Calculated properties

r2SCAN predicts that La₂Sn₂O₇ pyrochlore has an electron density of states mass of 0.36 m_e, an effective density of conduction states at 300 K of 5.5e+18 per cm³, a distance to the next conduction band of 1.67 eV, a hole mass of 2.0 m_e, a hole density of states mass of 4.3 m_e and an effective density of valence states at 300 K of 2.3e+20 per cm³.
r2SCAN gives Ba₂PdThO₆ [Fm3̄m] an electron density of states mass of 4.5 m_e, an effective density of conduction states at 300 K of 2.4e+20 per cm³, a distance to the next conduction band of 0.00 eV, a hole mass of 3.0 m_e, a hole density of states mass of 11 m_e and an effective density of valence states at 300 K of 9.4e+20 per cm³.
r2SCAN+rVV10 predicts that CsSbS₂ [P2₁/c] has an electron density of states mass of 1.7 m_e, an effective density of conduction states at 300 K of 5.6e+19 per cm³, a distance to the next conduction band of 0.23 eV, a hole mass of 2.0 m_e, a hole density of states mass of 4.0 m_e and an effective density of valence states at 300 K of 2e+20 per cm³.
r2SCAN+rVV10 gives Tl₆O₂Se [P31m] an electron density of states mass of 0.36 m_e, an effective density of conduction states at 300 K of 5.4e+18 per cm³, a distance to the next conduction band of 0.32 eV, a hole mass of 0.42 m_e, a hole density of states mass of 1.1 m_e and an effective density of valence states at 300 K of 2.8e+19 per cm³.
r2SCAN predicts that Nd(OH)₃ [P6₃/m] has an electron density of states mass of 0.59 m_e, an effective density of conduction states at 300 K of 1.1e+19 per cm³, a distance to the next conduction band of 1.57 eV, a hole mass of 1.4 m_e, a hole density of states mass of 1.5 m_e and an effective density of valence states at 300 K of 4.6e+19 per cm³.
r2SCAN gives AgInAs₂O₇ [C2/c] an electron density of states mass of 0.35 m_e, an effective density of conduction states at 300 K of 5.1e+18 per cm³, a distance to the next conduction band of 1.06 eV, a hole mass of 9.9 m_e, a hole density of states mass of 9.3 m_e and an effective density of valence states at 300 K of 7.1e+20 per cm³.
r2SCAN predicts that CsKRuF₆ [Cm] has an electron density of states mass of 31 m_e, an effective density of conduction states at 300 K of 4.4e+21 per cm³, a distance to the next conduction band of its spin of 0.03 eV, a hole mass of 26 m_e, a hole density of states mass of 20 m_e and an effective density of valence states at 300 K of 2.3e+21 per cm³.
r2SCAN+rVV10 predicts that Rb₄US₅ [I4/m] has an electron density of states mass of 27 m_e, an effective density of conduction states at 300 K of 3.5e+21 per cm³, a distance to the next conduction band of 0.07 eV, a hole mass of 13 m_e, a hole density of states mass of 11 m_e and an effective density of valence states at 300 K of 8.8e+20 per cm³.
r2SCAN+rVV10 gives C14H16N2S [P-1] an electron density of states mass of 8.7 m_e, an effective density of conduction states at 300 K of 6.5e+20 per cm³, a distance to the next conduction band of 0.00 eV, a hole mass of 6.6 m_e, a hole density of states mass of 6.4 m_e and an effective density of valence states at 300 K of 4e+20 per cm³.
r2SCAN gives Bi₂Cu₂O₂TeSe [P4mm] an electron density of states mass of 0.41 m_e, an effective density of conduction states at 300 K of 6.7e+18 per cm³, a distance to the next conduction band of 0.58 eV, a hole mass of 0.56 m_e, a hole density of states mass of 4.1 m_e and an effective density of valence states at 300 K of 2.1e+20 per cm³.
r2SCAN predicts that Li₃Ca₂TaO₆ [C2/m] has an electron density of states mass of 3.3 m_e, an effective density of conduction states at 300 K of 1.5e+20 per cm³, a distance to the next conduction band of 0.14 eV, a hole mass of 2.7 m_e, a hole density of states mass of 6.6 m_e and an effective density of valence states at 300 K of 4.3e+20 per cm³.
r2SCAN gives CaZnAs [C2/m] an electron density of states mass of 1.7 m_e, an effective density of conduction states at 300 K of 5.4e+19 per cm³, a distance to the next conduction band of 0.50 eV, a hole mass of 0.28 m_e, a hole density of states mass of 0.57 m_e and an effective density of valence states at 300 K of 1.1e+19 per cm³.
r2SCAN+rVV10 gives Tl2PbBeCl6 [R3] an electron density of states mass of 1.8 m_e, an effective density of conduction states at 300 K of 6.2e+19 per cm³, a distance to the next conduction band of 0.41 eV, a hole mass of 4.5 m_e, a hole density of states mass of 4.2 m_e and an effective density of valence states at 300 K of 2.2e+20 per cm³.
r2SCAN predicts that YZnPO [P4/nmm] has an electron density of states mass of 0.38 m_e, an effective density of conduction states at 300 K of 5.9e+18 per cm³, a distance to the next conduction band of 0.08 eV, a hole mass of 0.47 m_e, a hole density of states mass of 2.6 m_e and an effective density of valence states at 300 K of 1e+20 per cm³.
r2SCAN+rVV10 predicts that Ag₃PTe₄ [Pmn2₁] has an electron density of states mass of 0.10 m_e, an effective density of conduction states at 300 K of 8.1e+17 per cm³, a distance to the next conduction band of 0.33 eV, a hole mass of 0.30 m_e, a hole density of states mass of 0.50 m_e and an effective density of valence states at 300 K of 8.8e+18 per cm³.
r2SCAN+rVV10 predicts that KAcTe₂ [P6₃/mmc] has an electron density of states mass of 1.2 m_e, an effective density of conduction states at 300 K of 3.5e+19 per cm³, a distance to the next conduction band of 0.25 eV, a hole mass of 0.86 m_e, a hole density of states mass of 3.5 m_e and an effective density of valence states at 300 K of 1.6e+20 per cm³.
r2SCAN+rVV10 predicts that Ba₆AsP₂N [P2₁/c] has an electron density of states mass of 0.33 m_e, an effective density of conduction states at 300 K of 4.7e+18 per cm³, a distance to the next conduction band of 0.60 eV, a hole mass of 1.4 m_e, a hole density of states mass of 2.8 m_e and an effective density of valence states at 300 K of 1.2e+20 per cm³.
r2SCAN+rVV10 gives BaHoAgSe₂S [Cmcm] an electron density of states mass of 0.63 m_e, an effective density of conduction states at 300 K of 1.3e+19 per cm³, a distance to the next conduction band of 0.38 eV, a hole mass of 0.65 m_e, a hole density of states mass of 0.69 m_e and an effective density of valence states at 300 K of 1.4e+19 per cm³.
r2SCAN+U predicts that NiCoV₄O₁₂ [P1] has an electron density of states mass of 8.6 m_e, an effective density of conduction states at 300 K of 6.3e+20 per cm³, a distance to the next conduction band of its spin of 0.01 eV, a distance to the conduction bottom of the other spin of 0.03 eV, a hole mass of 6.8 m_e and a hole density of states mass of 5.4 m_e.
r2SCAN+rVV10 gives BS [P3̄m1] an electron density of states mass of 2.5 m_e, an effective density of conduction states at 300 K of 1e+20 per cm³, a distance to the next conduction band of 0.45 eV, a hole mass of 0.62 m_e, a hole density of states mass of 1.0 m_e and an effective density of valence states at 300 K of 2.6e+19 per cm³. Experiment gives BS (R-3m) a hole mass of 0.93 m_e (in the basal plane, 295 K, micro-ARPES).
r2SCAN+rVV10 gives Cd3ZnCl8 [R-3m] an electron density of states mass of 0.38 m_e, an effective density of conduction states at 300 K of 5.9e+18 per cm³, a distance to the next conduction band of 0.70 eV, a hole mass of 2.2 m_e, a hole density of states mass of 10 m_e and an effective density of valence states at 300 K of 7.9e+20 per cm³.
r2SCAN+rVV10 gives C₇H₂NBr₂Cl [P2₁/m] an electron density of states mass of 5.9 m_e, an effective density of conduction states at 300 K of 3.6e+20 per cm³, a distance to the next conduction band of 0.00 eV, a hole mass of 2.3 m_e, a hole density of states mass of 2.6 m_e and an effective density of valence states at 300 K of 1e+20 per cm³.
r2SCAN+rVV10 predicts that C₇H₅N₅O₃ [Pnma] has an electron density of states mass of 2.1 m_e, an effective density of conduction states at 300 K of 7.5e+19 per cm³, a distance to the next conduction band of 0.00 eV, a hole mass of 7.6 m_e, a hole density of states mass of 5.8 m_e and an effective density of valence states at 300 K of 3.5e+20 per cm³.
r2SCAN gives K2TlAsF6 [P1] an electron density of states mass of 1.2 m_e, an effective density of conduction states at 300 K of 3.2e+19 per cm³, a distance to the next conduction band of 0.59 eV, a hole mass of 1.8 m_e, a hole density of states mass of 2.0 m_e and an effective density of valence states at 300 K of 7.2e+19 per cm³.